First-principles data

As₃Sr in C2/m; r²SCAN; volume per atom 25 Å3/atom
IrRbS₂ in R3m; DFT-LDA; volume per atom 20 Å3/atom
Cl₂Ir₂OS in Pm; vdW-DF-C09; volume per atom 17 Å3/atom
AlAsInSb in P222₁; MACE-MPA-0 (machine-learned potential); volume per atom 29 Å3/atom
V2TiWS8 in Pmm2; HSE06+D3(BJ); volume per atom 17 Å3/atom
CHfSc₂Sn in P4/mmm; DFT-LDA; volume per atom 17 Å3/atom
AgBaInZn in R3m; optB88-vdW; volume per atom 28 Å3/atom
CoCu₂InPd in P3m1; PET-OMat-S (machine-learned potential) (remark: not the ground state); volume per atom 15 Å3/atom
As₂Cl₂SSe in Pm; SevenNet-0+D3(BJ) (machine-learned potential); volume per atom 24 Å3/atom
Y3Ru2In in P4/mmm, +2% biaxial strain in the (110) plane; HSE; volume per atom 22 Å3/atom
Al3BP4 in Amm2; r²SCAN; volume per atom 18 Å3/atom
AlGa₅P₆ in P3m1; PET-OMAD-S+D3(BJ) (machine-learned potential); volume per atom 20 Å3/atom
V2Ga in I4/mmm; r²SCAN; volume per atom 14 Å3/atom
AuZn₃ in P6₃/mmc; HSE12s; volume per atom 15 Å3/atom [experiment: AuZn3 (Pm-3n): volume = 15.43 Å³/atom (diffraction)]
HfTe₆TiZr in P312; r2SCAN+D3(BJ); volume per atom 30 Å3/atom
As₄BeMgPb₂ in I4̄; r²SCAN; volume per atom 26 Å3/atom
Ge₂NbSi₂Ta in C2/m; optB88-vdW; volume per atom 16 Å3/atom
Cd₂SeTe in P4̄m2; SevenNet-l3i5 (machine-learned potential); volume per atom 33 Å3/atom
SnSiGe2 in Fmm2, +1.5% biaxial strain in the (010) plane; GFN1-xTB (tight binding); volume per atom 27 Å3/atom
InGa3P3Sb in P3m1; r²SCAN; volume per atom 24 Å3/atom
CaCuIn2 in Cmcm; vdW-DF-cx; volume per atom 22 Å3/atom [experiment: volume = 22.09 Å³/atom (diffraction)]
ZnCoP2O7 in P1; r²SCAN; volume per atom 11 Å3/atom [experiment: ZnCoP2O7 (P21/c): volume = 10.92 Å³/atom (294 K, diffraction)]
Ir₃Ta in P6₃/mmc; SevenNet-0 (machine-learned potential); volume per atom 15 Å3/atom [experiment: Ir3Ta (Pm-3m): volume = 14.70 Å³/atom (diffraction)]
AlLiO₂ in I4₁/amd; r²SCAN; volume per atom 8 Å3/atom [experiment: AlLiO2 (P41212): volume = 10.43 Å³/atom (345 K, diffraction)]